First-principles data

[r²SCAN+U] SnVO4 (tin vanadium oxide) [I41md, #109], temperature: 300 K: lattice contribution to the thermal conductivity parallel to a = 5.0 W/(m·K), LTC along the b-axis = 5.0 W/(m·K), phonon thermal conductivity parallel to c = 5.0 W/(m·K)
[r2SCAN] Ce3AgGeS7 [P63], at 300 K: lattice contribution to the thermal conductivity parallel to a = 1.4 W/(m·K), LTC along the b-axis = 1.4 W/(m·K), phonon thermal conductivity parallel to c = 2.8 W/(m·K)
[r²SCAN+rVV10] ordered In0.25Al0.75Sb [P-43m, #215], temperature: 600 K: phonon thermal conductivity (κph) = 8.8 W/(m·K), isotope-pure lattice thermal conductivity (LTC) = 8.9 W/(m·K), lattice thermal conductivity κL for 100 nm grains = 4.3 W/(m·K), phonon thermal diffusivity = 6.6 mm²/s, volumetric heat capacity at constant volume = 1.33 MJ/(m³ K), Cv-weighted anharmonic phonon linewidth as % of frequency = 1.0
[r2SCAN] Cu2GeS4Sr [C2, #5], temperature: 300 K: lattice contribution to the thermal conductivity parallel to a = 0.79 W/(m·K), LTC along the b-axis = 1.2 W/(m·K), phonon thermal conductivity parallel to c = 0.68 W/(m·K)
[r²SCAN+U] MnO3Si [Pbcn, #60], temperature: 300 K: lattice contribution to the thermal conductivity parallel to a = 1.4 W/(m·K), LTC along the b-axis = 1.2 W/(m·K), phonon thermal conductivity parallel to c = 4.2 W/(m·K)
[r2SCAN] Bi2ErIO4 [P4/mmm, #123], temperature: 600 K: lattice contribution to the thermal conductivity parallel to a = 3.4 W/(m·K), LTC along the b-axis = 3.4 W/(m·K), phonon thermal conductivity parallel to c = 0.74 W/(m·K)
[r2SCAN] Cd2SnSiP4 [I-4], at 600 K: lattice contribution to the thermal conductivity parallel to a = 5.4 W/(m·K), LTC along the b-axis = 5.4 W/(m·K), phonon thermal conductivity parallel to c = 4.8 W/(m·K)
[r2SCAN] LiNdTi2O6 (lithium neodymium titanium oxide) [Pmc21, #26], temperature: 600 K: lattice contribution to the thermal conductivity parallel to a = 2.8 W/(m·K), LTC along the b-axis = 2.5 W/(m·K), phonon thermal conductivity parallel to c = 2.5 W/(m·K)
[r²SCAN+U] Mn5CrO8 (manganese chromium oxide) [C2/m, #12], temperature: 300 K: lattice contribution to the thermal conductivity parallel to a = 12 W/(m·K), LTC along the b-axis = 13 W/(m·K), phonon thermal conductivity parallel to c = 14 W/(m·K)
[r2SCAN] AlTaO4 (aluminum tantalum oxide) [I41/a, #88], temperature: 300 K: phonon thermal conductivity (κph) = 8.7 W/(m·K), isotope-pure lattice thermal conductivity (LTC) = 8.7 W/(m·K), lattice thermal conductivity κL for 100 nm grains = 6.0 W/(m·K), phonon thermal diffusivity = 2.9 mm²/s, volumetric heat capacity at constant volume = 2.95 MJ/(m³ K), Cv-weighted anharmonic phonon linewidth as % of frequency = 1.8 [measured: AlTaO4 (C2/m): thermal conductivity 3.9 W/(m K) (polycrystal, 94.5% dense, 298 K, laser flash with DSC heat capacity)]
[r²SCAN+rVV10] Ba4TiP4 (barium titanium phosphide) [P-43n, #218], temperature: 300 K: phonon thermal conductivity (κph) = 2.0 W/(m·K), isotope-pure lattice thermal conductivity (LTC) = 2.0 W/(m·K), lattice thermal conductivity κL for 100 nm grains = 1.1 W/(m·K), phonon thermal diffusivity = 1.6 mm²/s, volumetric heat capacity at constant volume = 1.23 MJ/(m³ K), Cv-weighted anharmonic phonon linewidth as % of frequency = 2.9
[r2SCAN] NaCuO2 (sodium copper oxide) [C2/m, #12], temperature: 300 K: lattice contribution to the thermal conductivity parallel to a = 6.2 W/(m·K), LTC along the b-axis = 41 W/(m·K), phonon thermal conductivity parallel to c = 7.3 W/(m·K)